Calculated properties

When cubic CdPo (cadmium polonide) [F4̄3m] is calculated with r2SCAN+rVV10, the theoretical HOMO-LUMO gap is 0.000 eV. When the tetragonal TiVC (110) surface [I4₁md] (thickness t = 8.5 Å) is calculated with mBEEF, the work function is 4.2 eV. When a neutral Pt-on-Al antisite (Pt_Al) in tetragonal Pt₆PdAl [P4/mmm] (simulation box of 32 atoms) is calculated with HSE06, the mean density of states in a window of roughly ±0.4 eV centred on E_F is 0.773 states/eV per atom. When the hexagonal Laves phase HfFe₂ (101̄0) surface (thickness t = 8.4 Å) is calculated with PBEsol, the work function is 3.8 eV. We ran r2SCAN on Mn at the In position (Mn_In) (site 2 of 2) in monoclinic indium vanadate [C2/m] (on 1 of 4 sublattice sites) and found that its net magnetic moment of the simulation cell (spin only) is 4 μB and its maximum atom-resolved spin moment is 3.446 μB. We ran PBEsol on Bi at the Se position (Bi_Se) in a sheet of Mo₂SSeTe₂ (on 1 of 6 sublattice sites) and found that its theoretical widest gap in the density of states around E_F is 0.888 eV and its theoretical HOMO-LUMO gap is 0.000 eV. We ran PBEsol on a neutral Cu vacancy (V_Cu) in rhombohedral Ag₃Cu₂ [R3̄m] (35-atom simulation cell, Ag-rich chemical potentials) and found that its formation enthalpy is 1.3 eV. We ran optB88-vdW on Zr at the Hf position (Zr_Hf) in hexagonal Hf₂NiAl₃ [P6₃/mmc] (on 1 of 12 sublattice sites) and found that its mean density of states in a window of roughly ±0.4 eV centred on E_F is 0.837 states/eV per atom. We ran r2SCAN on Mg at the In position (Mg_In) in tetragonal HfPd₂In [P4/mmm] (at a (001) biaxial strain of +1.6% (ordered structure's axes), site fraction 1/8) and found that its mean density of states in a window of roughly ±0.4 eV centred on E_F is 0.506 states/eV per atom. When the tetragonal Zr₄RhGa (100) surface [I422] (thickness t = 9.9 Å) is calculated with PBEsol, the work function is 3.5 eV. We ran PBEsol on monoclinic BaIrPtS₄O₂ [C2] and found that its mean atomic volume is 20 Å3/atom. We ran PBEsol on an isolated sheet of In₂AlGaS₃Se and found that its electron effective mass m* is 0.26 m_e. We ran HSE12s on the orthorhombic CaBi₂O₄ (010) surface [Fdd2] (thickness t = 8.9 Å) and found that its electron affinity χ is 2.2 eV. We ran PBEsol on the (10-10) surface of Mg3RhPt2In3 [P-62m] (20.0 Å film) and found that its surface energy is 1.2 J m⁻². When orthorhombic Cs₂As₃ [Fmmm] is calculated with HSE06, the mean atomic volume is 41 Å3/atom. When orthorhombic Sr₂SiO₄ (strontium orthosilicate) [Fddd] is calculated with rigid-ion Morse (force field), the mean atomic volume is 16 Å3/atom. When a neutral S vacancy (V_S) (next to 1 Ca, 2 Pb and 3 Sr) in monoclinic Sr₂CaPbS₄ [P2/m] (relative to the pure elements, supercell of 32 atoms) is calculated with r2SCAN+rVV10 (remark: doubtful: it includes the strain energy of another functional's geometry), the formation enthalpy is 4.2 eV. We ran HSE06 on the tetragonal AgIn₄ (001) surface [I4/m] (thickness t = 4.9 Å) and found that its theoretical bandgap is 0.0 eV. We ran LDA on a neutral As vacancy (V_As) (next to 2 Al and 2 Ga) in monoclinic GaAl₅P₄As₂ [Cm] (simulation box of 36 atoms) (remark: doubtful) and found that its net magnetic moment of the simulation cell (spin only) is 0.185 μB and its maximum atom-resolved spin moment is 0.018 μB. When Se at the Te position (Se_Te) in cubic Nb₃Te [Pm3̄n] (on 1 of 8 sublattice sites) is calculated with MACE-MPA-0 (machine-learned potential), the substitution energy E_sub is 0.5 eV. When monoclinic Ni₃PdPt₄Sn₄ [Cm] is calculated with r2SCAN, the E_f is -0.3 eV per atom. We ran PBEsol+D3(BJ) on the (11-20) surface of In2S3 [R-3c] (9.9 Å film) and found that its surface energy is 0.9 J m⁻². We ran PBEsol on tetragonal Pr₂O₂Te (praseodymium oxytelluride) [I4/mmm] and found that its mean atomic volume is 20 Å3/atom. When it is measured, the volume is 21.16 Å³/atom (diffraction). We ran GW (G₀W₀@r2SCAN) on orthorhombic BaAg₂HfSe₄ [I222] and found that its theoretical E_g (direct) is 2.168 eV.